DFT-PBEsol gives PdPt3Si4 (Pm, monoclinic) (biaxially strained by +1.2% in the (100) plane) a V/N of 15.0 Å³ per atom.
PET-OMat-S (machine-learned potential) gives In7P5As2 (Imm2, orthorhombic) (Imm2 configuration, 29% heteroatomic pairs) a minimum optical phonon frequency ω_min at the Γ point (imaginary modes negative) of 39.38 cm^-1.
PET-OMat-S (machine-learned potential) predicts that Co3MnLi4O8 (R-3m, rhombohedral) (biaxially strained by -1% in the (0001) plane) has an E_strain of 1.885 meV per atom and a half-trace of the in-plane stress tensor (compression negative) of -3.642 GPa.
PET-OMAD-S+D3(BJ) (machine-learned potential) gives Mg3ZnS4 (Pm-3m) (-2.25% biaxial strain in the (001) plane) a V/N of 15.9 Å³ per atom.
DFT-r2SCAN gives W2Ta (Fmmm, orthorhombic) ((001) in-plane biaxial strain of +1.5%, no out-of-plane cell relaxation) an electronic DOS in a window of about ±0.2 eV centered on the Fermi energy of 0.459 states/eV per atom, a mean Fermi speed of 7.274 10⁵ m/s, an E_strain of 13.79 meV per atom and a half-trace of the in-plane stress tensor (compression negative) of 8.504 GPa.
EAM (force field) predicts that AgTa4 (I4/mmm, tetragonal) (remark: without LO-TO splitting) has a top zone-centre optical mode of 156 cm^-1.
DFT-PBEsol gives SiS2 (P6222, hexagonal) an electron effective mass of 0.31 m0.
PBEsol+D3(BJ) predicts that Ga5AlP6 (Cm, monoclinic) (biaxially strained by -1% in the (100) plane) has a calculated VBM–CBM gap of 1.47 eV.
MACE-MPA-0 (machine-learned potential) gives MgCd2HgSe4 (Pmm2) (-1.5% uniaxial strain along [010]) an E_strain of 0.845 meV per atom and a uniaxial normal stress (compression negative) of -0.611 GPa.
HSEsol predicts that SiGe5N8 (Pm) has a calculated minimum direct band gap of 4.065 eV.
PBE+D3(BJ) gives In2SbBi (P4mm, tetragonal) (biaxially strained by +2.4% in the (110) plane) a half-trace of the in-plane stress tensor (compression negative) of 1.345 GPa.
revPBE gives a two-dimensional structure of NbZrHfSe6 (remark: doubtful) an electronic DOS in a window of about ±0.2 eV centered on the Fermi energy of 0.497 states/eV per atom.
DFT-PBEsol predicts that ordered ZnSe0.5Te0.5 (P3m1, trigonal) has a Debye temperature from elastic wave velocities of 241.7 K.
DFT-PBEsol gives LaMg7 (P4/mmm, tetragonal) (biaxially strained by +2% in the (001) plane) a perpendicular strain ε_⊥ along the (001) normal of -2.222 %.
DFT-PBE gives Al2AsSb (P-4m2) a V/N of 26.7 Å³ per atom.
CHGNet 0.3.0+D3(BJ) (machine-learned potential) gives rhombohedral BaTiO3 (R3m) (+0.8% biaxial strain in the (10-10) plane) a V/N of 13.3 Å³ per atom. Experimentally, unstrained BaTiO3 (R3m) has a volume of 12.85 Å³/atom (diffraction).
rVV10 predicts that orthorhombic GeSe has a polycrystalline shear modulus in the Voigt-Reuss-Hill approximation of 14.58 GPa, a VRH Young's modulus of 37.27 GPa and a Poisson's ratio (Voigt–Reuss–Hill average) of 0.278.
DFT-PBE predicts that NbHfSr2O6 (P4/mmm, tetragonal) (remark: doubtful: it includes the strain energy of another functional's geometry) has a ΔE_f of -3.10 eV per atom.
GFN1-xTB (tight binding) gives MoSeS (P-6m2) (+1.5% biaxial strain in the (0001) plane) (remark: doubtful: it relaxed to a cell whose proportions differ from the given one's by over 8%) an electron effective mass of 1.08 m0.
DFT-r2SCAN predicts that ordered Hf0.5Ti0.5N (C2/m, monoclinic) has an electronic DOS in a window of about ±0.2 eV centered on the Fermi energy of 0.386 states/eV per atom.
rev-vdW-DF2 gives PtHfS4 (P2/m, monoclinic) (biaxially strained by -0.75% in the (100) plane) a harmonic average of the effective mass of holes over crystal directions of 0.655 m0.
MACE-MPA-0 (machine-learned potential) predicts that Ni2In-type Fe2Ge has a V/N of 12.3 Å³ per atom.
MACE-MPA-0 (machine-learned potential) gives NiCoSi4 (P4/mmm, tetragonal) (biaxially strained by -2.4% in the (001) plane) a V/N of 12.9 Å³ per atom.
DFT-PBE gives PdCoSi2 (P21/m, monoclinic) a V/N of 13.3 Å³ per atom.